Task: estimate the DFT-PBEsol result for FeRh2Ni (11-20) in P-6m2, no. 187 (3.9 Å thick film) (remark: doubtful).
Answer: surface energy 2.90 J/m2

Task: estimate the DFT (LDA) result for ordered Al0.5In0.5BN2 in Cm, no. 8 (remark: doubtful: the cell and its end members may not have kept one structure).
Answer: energy of mixing from AlBN2 and InBN2 in the Cm structure 29.77 meV/atom

Q: What does DFT-PBEsol give for TiAlO3 in R3c, no. 161?
A: The lattice constant a is 4.959 Å and the lattice constant c is 13.33 Å.

Q: What does optB86b-vdW give for ordered InSe0.5S0.5 in Pmn21, no. 31 (remark: doubtful: it includes the strain energy of another functional's geometry)?
A: The formation energy is -0.54 eV/atom.

Task: estimate the DFT-PBE result for Si-site In (site 2 of 3) in ordered Sn0.125Si0.375Ge0.5 in C2, no. 5 (on 1 of 12 sublattice sites).
Answer: calculated gap between filled and empty levels 0.000 eV

Task: estimate the DFT (LDA) result for ordered Cs0.5Rb0.5W2O6 in F-43m, no. 216 (remark: doubtful: the cell and its end members may not have kept one structure).
Answer: energy of mixing from CsW2O6 and RbW2O6 in the Fd-3m structure 0.084 meV/atom

Task: estimate the DFT-PBEsol result for a neutral Ti vacancy in ZrTiN in Cmmm (24-atom cell, from the pure elements).
Answer: formation energy 3.59 eV

Task: estimate the r2SCAN+rVV10 result for a neutral Li interstitial in PbSnSe2 in R-3m (28-atom cell, from the pure elements) (remark: doubtful: it includes the strain energy of another functional's geometry).
Answer: formation energy -0.32 eV

Q: What does DFT-PBE give for Zr3WRu2Si3 (010) in Amm2, no. 38 (5.9 Å thick film)?
A: The mean distance to the nearest neighbour is 2.566 Å, the distance between the film's outermost nuclei is 4.502 Å and the shortest distance between two atoms is 2.412 Å.

Task: estimate the PET-OMat-S (machine-learned potential) result for a neutral Ba vacancy in BaTi2Sb2S in P4/mmm (24-atom cell, from the pure elements).
Answer: formation energy 2.52 eV

Q: What does DFT-PBE give for CdIn2 in C2/m, no. 12 (remark: doubtful)?
A: The density of states within about 0.2 eV of the Fermi level is 0.475 states/eV per atom and the mean Fermi velocity is 11.35 10⁵ m/s.

Q: What does DFT-r2SCAN give for a (10-10) film of K2RhF6 (about 10 Å thick, with Cs for the outermost K)?
A: The magnetic moment is 0.11 μB/atom.

Task: estimate the DFT-PBEsol result for MgCuAl2 in Cmcm.
Answer: formation energy -0.19 eV/atom
Measurements on MgCuAl2 (Cmcm) find a formation enthalpy of -63.3 kJ/mol.

Task: estimate the SCAN result for TiPtSi in F-43m.
Answer: calculated smallest direct gap 2.056 eV

Task: estimate the AM05 result for the neutral O self-interstitial in rutile RuO2 (in the ruthenium-rich limit, using a cell of 24 atoms) (remark: doubtful: it includes the strain energy of another functional's geometry).
Answer: formation energy 4.48 eV

Q: What does LAK give for a neutral missing S atom in a sheet of ordered Sn0.5Ge0.5S2 (simulation box of 24 atoms) (remark: doubtful)?
A: The electron affinity is 5.31 eV.